Formula & Symmetry & Case & Theory & Remark & Result & experiment \\
\hline
hexagonal Na3Sb & P63/mmc & on the lattice of Na3Bi & hybrid DFT (HSE06) & - & calculated Eg^dir 0.821 eV & unstrained Na3Sb (α, P63/mmc): band gap = 1.1 eV \\
trigonal Ca₂PCl & #156 & - & DFT-PBEsol & - & atomic volume 27.7 Å^3/atom & - \\
CdCl2-type nickel chloride & - & (0001) plane strained biaxially by +2% & r²SCAN+rVV10 & - & lattice parameter along the a axis 3.513 Å; c-axis length 16.87 Å; density 3.579 g/cm^3; average nearest-neighbour interatomic distance 2.406 Å; shortest center-to-vertex distance in the Ni coordination polyhedron 2.406 Å; longest Ni–neighbour distance in the first coordination sphere 2.406 Å & unstrained NiCl2 (CdCl2 type, R-3m): a = 3.481, c = 17.3 Å (298 K); unstrained NiCl2 (R-3m): density = 3.51 g/cm³ (298 K) \\
orthorhombic Ga₄NPAs₂ & #40 & - & DFT-PBEsol & - & calculated band gap 0.36 eV & - \\
trigonal MgCd₃Zn₂S₆ (magnesium cadmium zinc sulfide) & #156 & (0001) plane strained biaxially by -2% & DFT-PBE & - & average electron effective mass 0.16 m_0 & - \\
tetragonal InGaAl₂N₄ (indium gallium aluminum nitride) & #115 & - & DFT-PBE & - & Debye temperature (elastic) 615.3 K & - \\
trigonal WMoSe₂Te₂ & #156 & - & rev-vdW-DF2 & - & formation energy per atom -0.36 eV atom⁻¹ & - \\
orthorhombic barium nickel fluoride (BaNiF₄) & #36 & - & LAK & - & net spin moment 0.33 μ_B/atom & - \\
orthorhombic Nb-Mo-Ru-Co compound NbMoRuCo & #47 & - & DFT-PBEsol & - & bulk modulus K 263 GPa & - \\
monoclinic indium monoselenide & - & - & PBEsol+D3 & - & directionally averaged hole effective mass (harmonic mean) 0.241 m_0 & InSe (γ, R3m): hole mass = 0.17 m_e (along c, photoluminescence) \\
tetragonal Sc₂InN₃ (scandium indium nitride) & #139 & uniaxial [001] strain of -2.25% & rSCAN & - & calculated Eg^dir 0.984 eV & - \\
cobalt chloride (CoCl₂) & - & atomically thin sheet, uniaxially strained in-plane by +2%, normal to a shortest lattice vector, remaining dimensions unchanged & DFT-PBE & - & conduction band minimum below the vacuum level 5.91 eV & - \\
monoclinic Zr-Ti-Cu compound ZrTiCu₂ & #8 & +1% axial strain along [001] at fixed cross-section & DFT (LDA) & - & net spin moment 0.00 μ_B/atom & - \\
tetragonal SnCdS₂ (tin cadmium sulfide) & #123 & - & DFT-PBEsol & - & atomic volume 21.6 Å^3/atom & - \\
Ba10InAl10Bi & Pmm2 & +0.8% biaxial strain in the (001) plane & DFT-PBEsol & - & atomic volume 31.6 Å^3/atom & - \\
tetragonal Mg₂SSe & #115 & uniaxial [001] strain of -0.8% & SevenNet-l3i5 (machine-learned potential) & - & atomic volume 24.9 Å^3/atom & - \\
orthorhombic rubidium tetrachlorocuprate (Rb₂CuCl₄) & #64 & - & DFT-PBEsol & - & net spin moment 0.13 μ_B/atom & - \\
LaScAl2O6 & P-3m1 & +1% biaxial strain in the (10-10) plane & DFT-PBE & - & atomic volume 12.2 Å^3/atom & - \\
orthorhombic IrPtGe₂ (iridium platinum germanide) & #31 & at p = 3 GPa & DFT-PBEsol & - & atomic volume 15.5 Å^3/atom & - \\
orthorhombic PtNiGeSi & #31 & uniaxial [010] strain of +3% & DFT (LDA) & - & longest Si–neighbour distance in the first coordination sphere 2.465 Å; mean transverse normal strain -1.181 % & - \\
orthorhombic Mn-Hg-Ga compound MnHg₂Ga₂ & #69 & - & DFT-PBEsol & not the ground state & atomic volume 19.8 Å^3/atom & - \\
BaPbSn2O6 & P4/mmm & -0.5% uniaxial strain along [001] & WC & doubtful & directionally averaged hole effective mass (harmonic mean) 1.273 m_0 & - \\
rhombohedral silver chromium disulfide (AgCrS₂) & #166 & using the AuCrS₂ cell parameters & DFT-PBEsol & - & directionally averaged hole effective mass (harmonic mean) 2.297 m_0; maximum local spin moment 2.774 μ_B & AgCrS2 (R3m): ordered moment = 2.66 μB (for Cr, at 1.5 K, by neutron diffraction, on a powder) \\
C54 titanium digermanide & #70 & - & optB88-vdW & - & formation energy per atom -0.31 eV atom⁻¹ & - \\
orthorhombic AgLiS (silver lithium sulfide) & #63 & (010) biaxial strain, ε∥ = +2%, ε⊥ = 0 & mBJ & - & calculated band gap 2.24 eV & - \\
tetragonal potassium tetrafluoroindate (KInF₄) & #119 & - & DFT-PBE & doubtful & directionally averaged hole effective mass (harmonic mean) 4.575 m_0 & - \\
orthorhombic Mg₃PAs & #25 & (010) plane strained biaxially by -3% & DFT (LDA) & - & calculated Eg^dir 0.786 eV & - \\
CuPt-ordered GaAlAs₂ & - & - & DFT (LDA) & - & average electron effective mass 0.06 m_0 & - \\
LiBr & - & sheet & vdW-DF & - & conduction band minimum below the vacuum level 1.55 eV & - \\
Mg2CrMoO8 & Amm2 & -2.25% uniaxial strain along [100], other dimensions held & DFT (LDA) & - & calculated Eg^dir 2.593 eV & - \\
tetragonal aluminum tantalate (AlTaO₄) & #109 & - & DFT-PBE & doubtful: it includes the strain energy of another functional's geometry & E − E(C2/m) 50.68 meV atom⁻¹ & - \\
tetragonal Mg₂CdHg₂Se₅ (magnesium cadmium mercury selenide) & #119 & - & MACE-MPA-0 (machine-learned potential) & - & formation energy per atom -0.71 eV atom⁻¹ & - \\